DFT results

When rhombohedral boron carbide is calculated with BEEF-vdW, the compression modulus is 225 GPa. Measurements on it find a bulk modulus of 235 GPa (ambient, ultrasonic). We ran DFT-PBE on monoclinic calcium titanium silicate (C2/c) and found that its compression modulus is 121 GPa. In experiments on it, the bulk modulus is 131.4 GPa (titanite structure, A2/a, isothermal, high-pressure phase, fit to data above 3.6 GPa, K' fixed at 4, high-pressure X-ray diffraction). We ran PBE0 on Ti2InC (P63/mmc) and found that its compression modulus is 145 GPa. As measured, it has a bulk modulus of 148 GPa (211 MAX phase, hexagonal, powder, 300 K, high-pressure synchrotron XRD in DAC). When rock-salt magnesium sulfide is calculated with PBE+D3, the compression modulus is 81 GPa. As measured, it has a bulk modulus of 78.9 GPa. We ran optB86b-vdW on AlB2-type tantalum diboride and found that its compression modulus is 308 GPa. Experimentally, it has a bulk modulus of 336.3 GPa (AlB2-type hexagonal, powder, equation of state from high-pressure X-ray diffraction). When Na2Mg(CO3)2 (R-3) is calculated with LAK, the compression modulus is 88 GPa. Measurements on it find a bulk modulus of 71.1 GPa (single crystal, synchrotron single-crystal XRD in a diamond-anvil cell to 13.7 GPa). We ran RPBE on γ′-Ni3Al (Pm-3m) and found that its compression modulus is 168 GPa. In experiments on it, the bulk modulus is 171 GPa. When rutile-type nickel fluoride is calculated with rev-vdW-DF2, the compression modulus is 116 GPa. Experimentally, it has a bulk modulus of 119 GPa.